Simulation summary

DD-r²SCANH with spin-orbit coupling run on BaYCuSe3 (Cmcm, orthorhombic) finished: computed band gap = 2.07 eV
r²SCAN run on Eu2RhPd (Amm2, orthorhombic) finished: magnetic moment = 0.00 μB/atom
r²SCAN+U run on Mn3Al4Cr2O12 (I41/amd, tetragonal) finished: largest atomic moment = 4.02 μB, magnetisation = 0.00 T, lead of parallel spins over the best other order = -30 meV per magnetic atom
r²SCAN run on FeNi6Ge (Fm-3m) finished: volume = 11.0 Å³/atom
HSE06 run on Li2TiS3 (C2/m, monoclinic) finished: formation energy = -1.50 eV/atom
r²SCAN+rVV10 run on Ni2HfS4 (C2/m, monoclinic) finished: volume = 17.3 Å³/atom
GGA-PBEsol run on BaAlBO4 (R3, rhombohedral) finished: formation energy = -2.80 eV/atom
r²SCAN+rVV10 run on Cs2NaI (Fm-3m, cubic) finished: density = 3.09 g/cm³, energy above competing phases = 158 meV/atom, cohesive energy = 1.78 eV/atom
r²SCAN run on L10 FePt finished: formation energy = -0.34 eV/atom [measured: formation enthalpy = -45.9 kJ/mol (give or take 0.02)]
r²SCAN run on Ca4PtAuN2 (Amm2, orthorhombic) finished: magnetic moment = 0.00 μB/atom
GGA-PBE run on LiHS (Pmc21, orthorhombic) finished: magnetic moment = 0.00 μB/atom
HSE06 with spin-orbit coupling run on BiAu3Br6 (R-3, rhombohedral) finished: excess of the least direct gap over the band gap with spin-orbit coupling in HSE06 = 0.02 eV
GGA-PBE run on Ti2AlSi (I4/mmm, tetragonal) finished: formation energy = -0.49 eV/atom
r²SCAN+rVV10 run on ScF3 (Cmmm, orthorhombic) finished: shear modulus = 15.3 GPa, Young's modulus = 38 GPa
HSE06 run on Y7Rh5Te8 (Amm2, orthorhombic) finished: computed least direct gap = 0.85 eV
r²SCAN+U run on Mn4SiO6 (I-4) finished: formation energy = -2.25 eV/atom